DFT results

Formula & Space group & System & Theory & Result & measured \\
\hline
orthorhombic ZnMg$_3$Li & Cmcm & - & r2SCAN & heat of formation -0.1 eV atom⁻¹ & - \\
orthorhombic iron vanadate & Cmcm & - & HSE06, on the structure from r²SCAN+U & high-frequency dielectric constant (HSE06) 4.74 & - \\
orthorhombic ordered Mg$_{0.5}$Cd$_{0.5}$Se & Pmn2$_1$ & temperature: 300, mass of: Cd, mass: 65.4 & Boltzmann equation in r²SCAN+rVV10, with Cd's mass set to 65.4 & directionally averaged κ$_L$ at 300 K from the r2SCAN phonon BTE with one element's mass altered 6.83 W m⁻¹ K⁻¹; lattice thermal conductivity along the most conductive direction at 300 K (BTE, r2SCAN, atomic mass of one element changed) 7.54 W m⁻¹ K⁻¹; κ$_{lat}$ along the lowest-conductivity axis (T = 300 K, BTE, r²SCAN, mass of one atomic species changed) 6.16 W m⁻¹ K⁻¹; ratio of κ$_{ph}$ along the most conductive direction to that along the least conductive at 300 K with one element assigned a different mass (Boltzmann transport, r²SCAN meta-GGA) 1.23; isotopically pure average lattice thermal conductivity at 300 K (r2SCAN, BTE, one element's mass changed) 7.00 W m⁻¹ K⁻¹; mean relative phonon linewidth at 300 K (BTE, r2SCAN, one element's mass changed) 1.30 % & - \\
rhombohedral ZnMgTeSe & R3m & - & r²SCAN's bands fitted to HSE06's (with spin-orbit coupling) & HSE06 band gap of the underlying bands, including spin–orbit coupling 2.19 eV & - \\
trigonal ordered Ga$_{0.5}$Al$_{0.5}$N & P3m1 & - & HSE06 with independent particles & V$_d$ (HSE06 bands) 35.9; ε$_∞$ (HSE06-IPA) 4.31 & Ga0.5Al0.5N (alloy, P63mc): electronic permittivity = 4.4 (film, in the basal plane, infrared ellipsometry) \\
tetragonal BeCu$_2$GeS$_4$ & I$\bar{4}$ & temperature: 600, bands: hse06, carriers: holes, doping: 19 & strained cells' levels (r²SCAN, without spin-orbit coupling) & hole deformation potential Ξ$_h$ 1.2 eV & - \\
rhombohedral In$_4$CdSb$_4$Se & R3m & - & r2SCAN & heat of formation -0.3 eV atom⁻¹ & - \\
orthorhombic bismuth vanadate & Pnna & - & r²SCAN+rVV10 & heat of formation -2.1 eV atom⁻¹ & - \\
niningerite (magnesium sulfide) & - & - & r2SCAN & calculated Kane energy E$_P$ of the lowest direct interband transition 15.66 eV & - \\
Rh4GaGe3 & R3 & - & r2SCAN & heat of formation -0.5 eV atom⁻¹ & - \\
LiTa2Se4 & Pnnm & - & r²SCAN+rVV10 & cell volume per atom 20 Å^3/atom & - \\
monoclinic CdCu$_2$GeTeSe$_3$ & Cm & - & r2SCAN & magnetization M 0.0 Bohr magnetons per atom & - \\